BaCrO4 [I41/a], (001) surface, no spin by r2SCAN → E$_{vac}$ − E$_{VBM}$ 6.9 eV
Al$_{4}$SiC$_{4}$ [P6$_{3}$mc] by r2SCAN+rVV10 → calculated direct band gap 2.12 eV; vs experimental value: smallest direct gap = 3.2 eV (hexagonal wurtzite-type Al4SiC4, phase modulated spectroscopic ellipsometry)
dolomite-type SrSn(BO3)2 [R-3] by an optimally tuned hybrid (PBE-based, with a spin-orbit correction) → calculated difference between the minimum direct gap and the fundamental gap with the optimally tuned hybrid functional 0.51 eV
LaNiSbO [P4/nmm], (110) surface plane by RPBE → hydrogen adsorption energy calculated with the RPBE functional -0.27 eV, sulfur adsorption energy calculated with the RPBE functional -1.313 eV, RPBE adsorption energy difference E$_{ads}$(H) − E$_{ads}$(S) 1.05 eV
BiScSe$_{3}$ [P2$_{1}$/m] by r2SCAN+rVV10 → crystal density 5.95 g/cc, ΔE vs. competing phases 35 meV atom⁻¹, atomization energy per atom 4.15 eV per atom
LaPO [P21/m], (111) surface by r2SCAN → surface energy σ 0.7 J/m2
UIrGe [Pnma] by r2SCAN+rVV10 → cell volume per atom 19 Å³/atom
Bi$_{4}$CdO$_{8}$ [P$\bar{1}$] by r2SCAN → shear modulus 25 GPa, Young's modulus 67 GPa
Ta$_{2}$Ni$_{3}$ [I4/mmm], (001) surface plane by r2SCAN → surface energy σ 2.5 J/m2
Sc8C5 [C2/m], (20-1) surface by r2SCAN+rVV10 → surface energy σ 1.4 J/m2
Bi$_{2}$Si$_{3}$O$_{9}$ [P6$_{3}$/m], (0001) surface plane by r2SCAN → E$_{vac}$ − E$_{VBM}$ 4.8 eV
TaRe2B [Cmcm], (010) surface by RPBE → adsorption energy of intact N$_{2}$ (RPBE) -1.00 eV
NbF4 [I4/mmm] by r2SCAN+rVV10 → calculated direct band gap 1.10 eV
Sc$_{3}$BO$_{6}$ [Pnma] by r2SCAN → cell volume per atom 11 Å³/atom
La$_{4}$Au$_{2}$O [Fd$\bar{3}$m] by r2SCAN → shear modulus 23 GPa, Young's modulus 63 GPa
Ti$_{4}$SiC$_{2}$ [Cmcm] by r2SCAN → crystal density 4.55 g/cc, ΔE vs. competing phases 47 meV atom⁻¹, atomization energy per atom 6.40 eV per atom, DOS at the Fermi level 0.43 per eV per atom
Ba$_{3}$HfTa$_{4}$O$_{15}$ [P4/mbm] by r2SCAN → cell volume per atom 14 Å³/atom
ordered Mg$_{0.5}$Hg$_{0.5}$O [R$\bar{3}$m] by r2SCAN → high-frequency dielectric constant ε$_{∞}$ (r2SCAN) 4.84
CaZn$_{2}$Si$_{2}$ [C2/m] by r2SCAN+rVV10 → crystal density 4.26 g/cc, ΔE vs. competing phases 7 meV atom⁻¹, atomization energy per atom 3.39 eV per atom, DOS at the Fermi level 0.12 per eV per atom
Hf$_{5}$Te [C2/m] by r2SCAN → crystal density 12.74 g/cc, ΔE vs. competing phases 135 meV atom⁻¹, atomization energy per atom 5.84 eV per atom, DOS at the Fermi level 0.64 per eV per atom
Ba$_{3}$In$_{2}$O$_{6}$ [I4/mmm], (001) surface plane, against: water by band alignment in G0W0 (on r2SCAN's bands) → conduction-band margin for H₂ generation at pH 7 from one-shot GW 1.01 eV, hole driving force for water oxidation (G0W0, pH 7) 0.25 eV, min(HER margin, OER margin) at pH = 7 (G0W0, lowest-energy facet) 0.25 eV
realgar (As4S4) [P21/c], Pb on As's site by the study of a defect (r2SCAN+rVV10, along one configuration coordinate) → FWHM of the defect emission band at 300 K 0.23 eV, Huang–Rhys parameter S of the defect center 9.6
LaAsP$_{4}$ [P2$_{1}$/m], (110) surface plane by r2SCAN+rVV10 → surface energy σ 0.8 J/m2
NiGe$_{2}$ [Fm$\bar{3}$m] by r2SCAN → formation energy per atom -0.1 eV per atom